Q: What does WC give for orthorhombic PdAg$_2$ZnAl$_4$ in Amm2 ((010) biaxial strain, ε = -1.6%)?
A: The density of states within about 0.2 eV of the Fermi level is 0.225 states/eV per atom and the mean in-plane stress, positive in tension is -1.461 GPa.

Task: estimate the optB88-vdW result for tetragonal ordered CdS$_{0.4}$Se$_{0.4}$Te$_{0.2}$ in I$\bar{4}$m2 (remark: doubtful: it includes the strain energy of another functional's geometry).
Answer: energy of formation -0.6 eV per atom

Q: What does HSE06@PBE give for Cs2NaBiF6 in P4/mmm, #123?
A: The computed band gap is 4.4 eV.

Task: estimate the DFT-r2SCAN result for rhombohedral aluminum hydride in R$\bar{3}$c (+2% strain applied along the [0001] axis) (remark: without LO-TO splitting).
Answer: top optical phonon 2038 cm⁻¹

Task: estimate the WC result for a freestanding sheet of GaAsP$_2$ (uniaxial Δa/a$_0$ = +1.5%, with a the shortest lattice vector) (remark: doubtful).
Answer: electron affinity 5.4 eV

Measurements on La2CuO4 (Cmce) find a volume of 13.63 Å³/atom (diffraction).
Task: estimate the WC result for T′-lanthanum cuprate in I4/mmm.
Answer: volume 14 Å³ per atom

Task: estimate the DFT-r2SCAN result for orthorhombic ScMnCo in Imma (+3.38% [010]/[001] shear strain) (remark: not the ground state).
Answer: computed band gap 0.0 eV

Task: estimate the DFT-PBE result for orthorhombic ordered Hf$_{0.25}$Zr$_{0.25}$Ti$_{0.5}$O$_2$ in C222 ((001) biaxial strain, ε = +4.5%).
Answer: volume 13 Å³ per atom

Task: estimate the DFT-PBEsol result for tetragonal ordered Si$_{0.5}$Ge$_{0.5}$ in I$\bar{4}$m2 ((001) biaxial strain, ε = -2.4%).
Answer: strain normal to the (001) plane 1.849 %

Task: estimate the DFT-r2SCAN result for monoclinic ordered PbSn$_2$S$_{0.5}$Se$_{2.5}$ in Cm (-1.5% strain applied along the [001] axis) (remark: doubtful: the cell's symmetry or starting geometry may have kept it from a lower structure).
Answer: lattice constant a 22.22 Å, lattice constant b 4.278 Å, density 6.557 g/cm³, mean distance to the nearest neighbour 2.867 Å, shortest distance from S to its first shell of neighbours 2.697 Å and longest distance from S to its first shell of neighbours 3.219 Å

Task: estimate the PET-OMAD-S (machine-learned potential) result for hexagonal ordered Sc$_{0.5}$Al$_{0.5}$N in P$\bar{6}$m2 (remark: without LO-TO splitting).
Answer: top optical phonon 673 cm⁻¹

Task: estimate the DFT-PBEsol result for tetragonal Ca$_2$HfPbO$_6$ in P4/mmm.
Answer: energy of formation -2.4 eV per atom